DFT (PBE) gives TaNb₂ (I4/mmm, #139) a formation energy of 0.0 eV per atom.
vdW-DF-C09 predicts that NaNCO (R3m, #160) has a hole mass (harmonic mean over directions) of 2.268 m_e.
In experiments on unstrained BP (F-43m), the band gap is 2.0 eV (300 K). DFT (PBEsol) predicts that zincblende boron monophosphide (F4̄3m, #216) (+1.5% (110) biaxial strain) has a calculated band gap of 1.0 eV.
DFT (PBEsol) gives zinc monoxide (F4̄3m, #216) (-3% (111) biaxial strain, out-of-plane dimension fixed) a mean in-plane stress, positive in tension of -11.11 GPa.
DFT (PBEsol) predicts that Sr₂ZnN₂ (I4/mmm, #139) (remark: without LO-TO splitting) has a highest zone-center phonon of 661 cm⁻¹.
Measurements on AlP (F-43m) find an electron mobility of 80 cm²/(V s) (zincblende, 300 K, intrinsic). PBEsol on HSE06 bands+SOC predicts that zincblende aluminum monophosphide has an electron mobility at 300 K (mean over directions) of 518.4 cm²/(V s) and a hole mobility at 300 K (mean over directions) of 97.10 cm²/(V s).
HSE06@PBE gives antifluorite disodium selenide (+2% (001) biaxial strain) a calculated smallest direct gap of 2.806 eV.
DFT (PBEsol) gives CsK2P (Fm-3m) (remark: doubtful) a static dielectric constant of 25.
In experiments on Pt (Fm-3m), the volume is 15.08 Å³/atom (diffraction). MACE-MPA-0 (machine-learned potential) predicts that platinum has a volume of 16 Å³ per atom.
MS2 predicts that otavite (CdCO3) (R-3c) (+1.5% uniaxial strain along [0001], other dimensions held) has a calculated band gap of 3.1 eV.
PBE0 predicts that ordered GaP₀.₅Sb₀.₅ (P4̄m2, #115) (with the lattice vectors of Ga₂PAs) has a calculated smallest direct gap of 1.618 eV.
DFT (PBE) gives MgAl (Fd3̄m, #227) (with the lattice vectors of LiAl) a density of states within about 0.2 eV of the Fermi level of 0.407 states/eV per atom.
SCAN gives half-Heusler LiInGe a density of states within about 0.2 eV of the Fermi level of 0.031 states/eV per atom.
DFT (PBEsol) predicts that TiRhCoAl (P4mm, #99) has a bulk modulus of 202 GPa.
DFT (PBEsol) predicts that alpha-dilithium oxide (6 GPa) has a lowest optical phonon at the zone centre (negative if imaginary) of 504.9 cm⁻¹, a mean lattice thermal conductivity at 300 K of 33.24 W/(m K) and a mean lattice thermal conductivity at 300 K with a single isotope of each element of 34.87 W/(m K).
PBE0 gives In₄P₃Bi (P4̄3m, #215) a calculated band gap of 0.8 eV.
DFT (PBEsol) predicts that RhPtAgAl₃ (P4mm, #99) has a density of 9.325 g/cm³, a mean distance to the nearest neighbour of 2.620 Å, a lattice constant a of 3.054 Å, a lattice constant c of 9.293 Å and a mean distance from the Ag site to its 8 nearest neighbours of 2.759 Å.
In the lab, MoB (I41/amd) shows a volume of 10.23 Å³/atom (diffraction). r2SCAN meta-GGA predicts that β-molybdenum monoboride has a volume of 10 Å³ per atom.
As measured, unstrained LaSF (P4/nmm) has a volume of 19.09 Å³/atom (diffraction). PET-MAD-S 1.6 (machine-learned potential) predicts that PbFCl-type lanthanum sulfofluoride (+1.5% (001) biaxial strain) has a volume of 19 Å³ per atom.
As measured, KTaO3 (Pm-3m) has a smallest direct gap of 4.35 eV (single crystal, spectroscopic ellipsometry). GW (G0W0 from PBE) gives cubic perovskite potassium metatantalate a calculated smallest direct gap of 4.113 eV.
As measured, unstrained C (Fd-3m) has a volume of 5.67 Å³/atom (diffraction). GFN1-xTB (tight binding) predicts that cubic diamond (carbon) (uniaxial strain ∥ [001]: +0.8%) has a volume of 6 Å³ per atom.
DFT (PBE) gives InGa2P3 (I-4m2) a formation energy of -0.3 eV per atom.
Experiment gives SiO2 (P42/mnm) a = 4.18, c = 2.668 Å (rutile type, single crystal, single-crystal XRD) and a density of 4.3 g/cm³ (stishovite, approximate). DFT (PBEsol) gives rutile-type silicon(IV) oxide a lattice constant a of 4.196 Å, a lattice constant c of 2.679 Å, a density of 4.230 g/cm³ and a mean distance to the nearest neighbour of 1.766 Å.
HSEsol predicts that iron diphosphide (Pnnm, #58) (with the lattice vectors of RuP₂) (remark: doubtful: the k-points may have missed a band edge, or a crossing of bands) has a calculated smallest direct gap of 1.688 eV.